formula  symmetry  method  result  measured
beta-quartz-type ferric orthophosphate  -  r²SCAN+U  highest magnetic moment on any atom 3.85 Bohr magnetons; μ_0M 0.00 T; energy change from FM to the most stable non-FM ordering -25 meV per magnetic atom  FePO4 (Pnma): ordered moment 4.15 μB (for Fe, at 2 K, by neutron diffraction, on a powder)
hexagonal ScHfFe₄ intermetallic  P6₃mc  r2SCAN  highest magnetic moment on any atom 2.54 Bohr magnetons; μ_0M 0.95 T; absolute value of the spin polarization at E_F 28 %; energy change from FM to the most stable non-FM ordering 95 meV per magnetic atom  -